DFT results

Q: What does r2SCAN give for β-Sn?
A: The basal-plane ρλ is 8.485 10⁻¹⁶ Ω m² and the ρ_0 × λ (∥ c) is 9.931 10⁻¹⁶ Ω m².

Q: What does r2SCAN give for Al2SnSe (space group I-42d, no. 122)?
A: The calculated density is 3.882 g/cm³, the average nearest-neighbour interatomic distance is 2.581 Å, the lattice parameter along the a axis is 5.968 Å, the lattice constant c is 12.09 Å and the avg. distance from Sn to its 4 NNs is 2.626 Å.

Q: What does HSEsol give for Ir2PtNiAl2 (space group P4mm, no. 99)?
A: The theoretical bandgap energy is 0.00 eV.

Task: estimate the r²SCAN+rVV10 result for TiNi2 (space group Cmcm, no. 63) (uniaxial ε_[010] = +2%, ε_⊥ = 0).
Answer: strain energy 3.895 meV per atom and σ_uniaxial (tensile > 0) 5.094 GPa

Q: What does PBEsol give for In2BNP2 (space group Cm) (-0.75% uniaxial strain along [001])?
A: The DOS near E_F (about ±0.2 eV) is 0.059 states/eV per atom, the strain energy is 0.307 meV per atom and the σ_uniaxial (tensile > 0) is -0.827 GPa.

Q: What does LDA give for FeC2N2S2 (space group C2/m) (+1.5% uniaxial strain along [100]) (remark: not the ground state)?
A: The DOS near E_F (about ±0.2 eV) is 0.641 states/eV per atom, the DOS spin polarization near E_F is -82.12 % and the largest local spin magnetic moment μ_spin is 3.355 μB.
Experiment gives unstrained FeC2N2S2 (C2/m) an ordered moment of 4.95 μB (for Fe, 10 K, neutron powder diffraction).

Q: What does PBEsol give for Zr4AlN3 (space group Pm-3m) (remark: without LO-TO splitting)?
A: The highest Γ-point phonon frequency is 550 1/cm.

Q: What does r²SCAN+rVV10 give for antiperovskite Li3TeH?
A: The V/N is 14.6 A^3/atom.

Q: What does RS-DDH give for RbAgTl2BrCl3 (space group Pm, no. 6) (at the lattice parameters of RbKTl2BrCl3)?
A: The theoretical smallest direct gap is 4.758 eV.

Q: What does HSE06+D3 give for GaCl2I (space group C2/m, no. 12) (under 4.5 GPa)?
A: The lattice parameter along the a axis is 11.10 Å, the lattice constant b is 6.690 Å, the lattice constant c is 6.938 Å, the calculated density is 4.132 g/cm³, the average nearest-neighbour interatomic distance is 2.239 Å and the distance from iodine to the closest atom in its first coordination shell is 2.443 Å.

Task: estimate the r²SCAN+rVV10 result for In4BAsP2Sb2 (space group Cm, no. 8).
Answer: V/N 25.9 A^3/atom

Q: What does PBEsol give for ScInAlN3 (space group P3m1, no. 156)?
A: The Debye temperature from elastic constants is 699.5 K.